Calculated properties

PdRh2Te6 (C2/m) | r2SCAN+rVV10 | net moment: 0.00 μB per atom
La2NiMnO6 (P21/c) | HSE06 | net moment: 0.50 μB per atom [experiment: net moment 0.495 μB/atom (roughly, at 5 K, from the saturation magnetisation, on a polycrystal)]
Ba3FeSbO7 (I4mm) | r2SCAN+U | net moment: 0.00 μB per atom
La4ZrN4 (P-3m1) | r2SCAN | net moment: 0.00 μB per atom
PbCd16Zn15Se32 (I-4m2) | HSEsol | net moment: 0.00 μB per atom
CrZr31N32 (Pm-3m) | PBEsol (remark: the magnetic order is undecided) | net moment: 0.03 μB per atom
Hg2ZnTeS2 (Cmc21) | r2SCAN+rVV10 | net moment: 0.00 μB per atom
Ca2Pt4As2P (I-4m2) | r2SCAN (remark: the magnetic order is undecided) | net moment: 0.00 μB per atom